RbMgBO3 (space group P63/mmc), Zn substituting for B, 1 in 6 / TPSS / computed widest DOS gap near the Fermi level EF 3.859 eV / computed energy gap between occupied and unoccupied states 0.000 eV
ordered Mg₀.₅Cd₀.₅Cl₂ (space group #12) / PBE+D3(BJ) / formation enthalpy -1.6 eV atom⁻¹
gallium selenide GaSe (space group #187), 2D sheet, 2 monolayers / MS2 / IP 5.7 eV [observed: GaSe (P-6m2): ionisation energy = 5.4 eV (ultraviolet photoemission in ultrahigh vacuum)]
body-centered cubic Mo, Ta_Mo defect, x_Ta = 6.25% / GGA-PBE / unit-cell edge length a 3.167 Å / ⟨dNN⟩ (dopant site, 8-fold coordination) 2.758 Å / volume change per atom 0.826 %